| Formula | Symmetry | System | Method | Remark | Result | measured |
|---|---|---|---|---|---|---|
| ordered W0.5Mo0.5S2 | - | free-standing 2D crystal, uniaxial strain of +2% in the sheet plane, transverse to the shortest primitive vector | GFN1-xTB (tight binding) | - | theoretical smallest direct gap 1.644 eV | - |
| Pd3AlPb2I2 | Imm2, #44 | - | DFT-LDA | - | theoretical band gap 0.00 eV | - |
| RbAu4Al6 | P-6m2, #187 | lattice parameters set to RbAu4In6 values | r2SCAN meta-GGA | - | mean distance to the nearest neighbour 2.937 Å; mean distance from the Al site to its first shell of neighbours 3.057 Å | - |
| orthorhombic GdScO3 | - | under biaxial strain of -1% in the (001) plane | DFT (PBE) | - | lattice constant a 5.726 Å; lattice constant b 7.945 Å; lattice constant c 5.561 Å; density 6.570 g/cm³; mean distance to the nearest neighbour 2.138 Å; shortest distance from Sc to its first shell of neighbours 2.098 Å | GdScO3 (orthorhombic perovskite, Pnma): a = 5.745, b = 7.931, c = 5.481 Å (Pnma setting, powder X-ray diffraction, on the paper's own axes); unstrained GdScO3 (perovskite, Pnma): density = 6.638 g/cm³ (from unit-cell volume) |
| cubic Ag3PO4 | - | - | DFT (PBEsol) | doubtful: it includes the strain energy of another functional's geometry | formation energy -1.01 eV/atom | formation enthalpy = -1.2804 eV/atom |
| Na2TiMoO6 | R3, #146 | under biaxial strain of -3% in the (0001) plane | rSCAN | - | theoretical smallest direct gap 2.439 eV | - |
| Zr2MoN3 | P-3m1, #164 | under biaxial strain of -2% in the (0001) plane | DFT (PBEsol) | - | volume 10.9 Å³/atom | - |
| ordered GaAs0.4Sb0.6 | R3m, #160 | +1.5% strain applied along the [0001] axis | PET-OMAD-S (machine-learned potential) | - | volume 26.4 Å³/atom | - |